First-principles data

Calculations on CuInTe2 [I-42d] with DFT (PBEsol) yield a bulk elastic modulus of 51 GPa. Experimentally, it has a bulk modulus of 45.4 GPa (chalcopyrite).

Calculations on the YAgPb(10-10) surface [P-62m, hexagonal] (19.6 Å film) with PET-OMat-S (machine-learned potential) yield a surface formation energy of 0.99 J/m².

Calculations on a two-dimensional structure of indium(III) telluride [R-3m, rhombohedral] (3 layers) with PBE+D4 yield a cleaving energy of 0.54 J/m².

Calculations on Al [I4/mmm] with DFT (PBE) (remark: doubtful: the k-mesh, or the interpolation on it, may be too coarse) yield a lattice parameter along the a axis of 2.834 angstrom, a c lattice constant of 4.101 angstrom and an average nearest-neighbor distance ⟨d<sub>NN</sub>⟩ of 2.834 angstrom.

Calculations on Cd<sub>2</sub>STe [P-4m2, tetragonal] with Stillinger-Weber (force field) yield a polycrystalline shear modulus in the Voigt-Reuss-Hill approximation of 26.36 GPa, an E<sub>VRH</sub> of 67.05 GPa, a C11 of 79.15 GPa, a C12 of 27.32 GPa, a C13 of 36.77 GPa and a C33 of 81.43 GPa.

With revPBE, we obtain for CdBiO2Br [P21/m] a volume per atom of 23.5 Å³/atom.

With SevenNet-0 (machine-learned potential), we obtain for La<sub>3</sub>BiSc<sub>2</sub>Al<sub>2</sub>O<sub>12</sub> [P-4, tetragonal] (remark: doubtful: the cell and its end members may not have kept one structure) an energy relative to the composition-weighted average of La<sub>2</sub>ScAlO<sub>6</sub> and Bi<sub>2</sub>ScAlO<sub>6</sub> in their I4/m forms of 1.612 meV atom⁻¹.

Calculations on a two-dimensional structure of MnFeSSe [Pmm2, orthorhombic] (1 layer) with r2SCAN meta-GGA (remark: doubtful) yield an electronic density of states near the Fermi level (within about 0.2 eV) of 0.692 states/eV per atom, a degree of spin polarisation around E<sub>F</sub> of 28.52 % and a maximum local spin moment of 2.719 μ_B.

With DFT (PBEsol), we obtain for a two-dimensional structure of NbMoS<sub>4</sub> (remark: doubtful) an electronic density of states near the Fermi level (within about 0.4 eV) of 0.461 states/eV per atom.

With HSEsol, we obtain for In<sub>6</sub>P<sub>4</sub>SbAs [Cm, monoclinic] a calculated bandgap of 0.65 eV.

Calculations on N<sub>i</sub><sup>×</sup> in pyrite cobalt disulfide (24-atom cell, Co-rich) with DFT (PBEsol) yield a formation energy of 3.63 eV.

With r2SCAN meta-GGA, we obtain for Bi substituting for Nb in Ba3ZrNb2O9 [P-3m1] (25% Bi) an electronic density of states near the Fermi level (within about 0.4 eV) of 0.145 states/eV per atom.

With r2SCAN meta-GGA, we obtain for the W<sub>2</sub>Mo(100) surface [C2/m, monoclinic] (4.8 Å film) (remark: doubtful: it includes the strain energy of another functional's geometry) a surface formation energy of 4.16 J/m².

With LDA (VWN), we obtain for platinum dibismuthide [I4/mmm, tetragonal] an electronic density of states near the Fermi level (within about 0.2 eV) of 0.441 states/eV per atom and a Fermi-surface average of v<sub>F</sub> of 7.456 10⁵ m/s.

With PET-OMAD-S (machine-learned potential), we obtain for a neutral Pt vacancy in L11 PtCu [R-3m] (32-atom cell, Pt-rich) a formation energy of 1.90 eV.

Calculations on the Pb<sub>2</sub>SeTe(11-20) surface [R-3m, rhombohedral] (9.0 Å film) with HSE06@PBE yield a calculated bandgap of 1.50 eV. Experimentally, bulk PbSe0.5Te0.5 (alloy, Fm-3m) has a band gap of 0.3 eV (300 K, optical gap).

Calculations on HfTiSe<sub>2</sub>Te<sub>2</sub> [Pm, monoclinic] with rev-vdW-DF2 yield an electronic density of states near the Fermi level (within about 0.4 eV) of 0.410 states/eV per atom.

Calculations on the FeCo<sub>5</sub>(11-20) surface [P-6m2, hexagonal] (3.7 Å film) with MACE-MPA-0 (machine-learned potential) yield a surface formation energy of 2.53 J/m².

Calculations on a neutral Lu vacancy in LuAu2In [Fm-3m] (32-atom cell, from the pure elements) with r2SCAN meta-GGA yield a formation energy of 2.82 eV.

Calculations on wurtzite CdS [P63mc] with PBE0@PBE yield a calculated direct gap E<sub>g</sub>,dir of 2.706 eV. In experiments on CdS (P63mc), the band gap is 2.42 eV.

With DFT (PBE), we obtain for In_{Hf} in HfNbO₄ [P4̄m2] (1 in 4) an electronic density of states near the Fermi level (within about 0.4 eV) of 0.373 states/eV per atom.

Calculations on V<sub>S</sub><sup>×</sup> (next to 3 Ta) in MoTaS<sub>4</sub> [P-6m2, hexagonal] (24-atom cell, from the pure elements) with DFT-LDA (remark: doubtful: it includes the strain energy of another functional's geometry) yield a formation energy of 3.30 eV.

Calculations on O<sub>N</sub> in TaNbCN [P3m1, trigonal] (under -0.5% of biaxial strain in the (0001) plane, 25% O) with rev-vdW-DF2 yield an electronic density of states near the Fermi level (within about 0.4 eV) of 0.365 states/eV per atom.

Calculations on Zr<sub>2</sub>CSi [Pmc2<sub>1</sub>, orthorhombic] with DFT (PBEsol) yield a lattice parameter along the a axis of 3.391 angstrom, a unit-cell parameter b of 5.028 angstrom, a c lattice constant of 6.720 angstrom, a density of 6.450 g/cm³, an average nearest-neighbor distance ⟨d<sub>NN</sub>⟩ of 2.347 angstrom and a shortest interatomic contact of 2.146 angstrom.